FeIr₃ in Pm3̄m, No. 221, ε_[001] = -0.8%, uniaxial by DFT (LDA) => magnetic moment 0.00 μ_B/atom
NiO, sheet by DFT (LDA) => magnetic moment 0.49 μ_B/atom
Ge₂LaMnPt in I4̄m2, No. 119 by mBEEF => magnetic moment 0.00 μ_B/atom
CoCrRhSe₄ in Cm, No. 8, up-up-down spin configuration by MS-B86bl => magnetic moment 0.28 μ_B/atom
CrMo₂N₂Nb in P4mm, No. 99 by PBEsol+SOC => magnetic moment 0.29 μ_B/atom
VBr3 in C2/m by HSE06+D3(BJ) => magnetic moment 0.50 μ_B/atom
Au₃CaNi₂ in P6/mmm, No. 191, in the unit cell of BaAu₃Ni₂ by PBEsol+SOC => magnetic moment 0.06 μ_B/atom
AgFe₈ in I4/mmm, No. 139, biaxially strained by -1.2% in the (001) plane by DFT-r2SCAN => magnetic moment 2.38 μ_B/atom
MoIn2SbO8 in Cmmm by PBEsol+SOC => magnetic moment 0.08 μ_B/atom
CoNiPt₂ in P6̄m2, No. 187 by SOGGA => magnetic moment 0.82 μ_B/atom
CdCu₂O₄Sn in C2, No. 5 by TASK => magnetic moment 0.12 μ_B/atom
SbU in Fm3̄m, No. 225 by DFT-r2SCAN => magnetic moment 1.44 μ_B/atom
cubic quadruple perovskite LaMn₇O₁₂, 2 GPa by DFT-PBEsol => magnetic moment 1.35 μ_B/atom; vs lab value: LaMn7O12 (C2/m): net moment = 0.2 μB/atom (a remanent moment, at a low temperature, by magnetisation measurements, on a polycrystal)
NaMnAsO4 in I-4 by DFT-r2SCAN => magnetic moment 0.71 μ_B/atom
TiMnFePt in Pmmm, +2.4% uniaxial strain along [001] by DFT (LDA) => magnetic moment 1.02 μ_B/atom
Sr2YRuO6 in C2/m by DFT-PBEsol => magnetic moment 0.30 μ_B/atom
Bi₂FeNaO₆ in R3, No. 146 by DFT-r2SCAN => magnetic moment 0.50 μ_B/atom
GeSe₃Ti in R3̄, No. 148, 1.5 GPa by r²SCAN+D3(BJ) => magnetic moment 0.09 μ_B/atom
Br₂Cl₂CrRb₂ in I4/mmm, No. 139, in the unit cell of Rb₂MgCl₂Br₂ by DFT-PBEsol => magnetic moment 0.57 μ_B/atom
Mg₂Mn₂S₃Se in R3m, No. 160 by TASK (remark: not the ground state) => magnetic moment 1.25 μ_B/atom
FeMn₂Si₂ in Immm, No. 71 by DFT-HSE06 (remark: doubtful: it relaxed to a cell whose proportions differ from the given one's by over 8%) => magnetic moment 1.92 μ_B/atom
Hf2FeSi in Cmcm by DFT-HSE06 (remark: doubtful: it relaxed to a cell whose proportions differ from the given one's by over 8%) => magnetic moment 0.31 μ_B/atom
BeMnO₂ in I4̄2d, No. 122, in the unit cell of BeMgO₂ by DFT-PBEsol => magnetic moment 1.25 μ_B/atom
NaO₂Tb in R3̄m, No. 166 by DFT-HSE06 => magnetic moment 1.50 μ_B/atom
Cs₃FeO₄ in I4/mmm, No. 139 by SCAN+rVV10 => magnetic moment 0.62 μ_B/atom
Co₄NbSc₃ in P4/mmm, No. 123 by DFT-PBEsol => magnetic moment 0.20 μ_B/atom
Au₂V in Cmcm, No. 63 by DFT-r2SCAN => magnetic moment 0.00 μ_B/atom
CdF₆Ir in R3̄, No. 148, in the unit cell of HgIrF₆ by DFT (LDA) (remark: doubtful: the smearing may have much effect on the result) => magnetic moment 0.11 μ_B/atom
Ni4Cu5Ru3 in P3m1 by HSE03 => magnetic moment 0.65 μ_B/atom
FeNi₂ in Pnma, No. 62 by DFT-r2SCAN => magnetic moment 1.43 μ_B/atom; vs lab value: FeNi2 (alloy, Fm-3m): saturation moment per atom = 1.444 μB (2 K, SQUID)
CoPt in P4/nmm, No. 129 by DFT-HSE06 => magnetic moment 1.20 μ_B/atom; vs lab value: CoPt (tetragonal, P4/mmm): saturation moment per atom = 1.18 μB
Fe12Al3Ga in Imm2, spins ferromagnetic by DFT-PBEsol => magnetic moment 1.59 μ_B/atom